monoclinic Ba2BiTaO6
functional: r2SCANh
calculated minimum direct band gap: 3.54 eV
density: 8.06 g/cc
signed distance to the hull of all other phases (positive above): 15 meV atom⁻¹
expt.: Ba2BiTaO6 (R-3): band gap = 3.2 eV (film, 40 nm, optical absorption)

AgCuSe in Cmcm
functional: r²SCAN
average volume per atom: 21 Å³ per atom
expt.: AgCuSe (Pmmn): volume = 17.57 Å³/atom (diffraction)

potassium germanium bromide in No. 140
functional: r2SCAN+rVV10
heat of formation: -1.1 eV per atom

La3FeN5 in No. 140
functional: r²SCAN
heat of formation: -1.1 eV per atom

CoNi4Ga6 in P4/mmm
functional: r²SCAN
heat of formation: -0.3 eV per atom

LiFeS2 in No. 122
functional: r2SCAN+rVV10
heat of formation: -0.9 eV per atom

RbCu2VS4 in No. 40
functional: PBE
density: 3.40 g/cc
signed distance to the hull of all other phases (positive above): -16 meV atom⁻¹
crystal binding energy relative to isolated atoms: 4.03 eV per atom

Li2ZnGe in No. 194
functional: PBE
magnetic moment per atom: 0.0 μB per atom

ZrP2S6 in No. 84
functional: HSE06
calculated band-gap energy: 2.5 eV

arsenic pentafluoride in No. 59
functional: r2SCAN+D4
heat of formation: -2.2 eV per atom

CsAgO in No. 139
functional: r²SCAN
average volume per atom: 27 Å³ per atom
expt.: volume = 26.96 Å³/atom (diffraction)

CuNi3MnO5 in No. 8
functional: r2SCAN+U
density: 6.48 g/cc
signed distance to the hull of all other phases (positive above): 62 meV atom⁻¹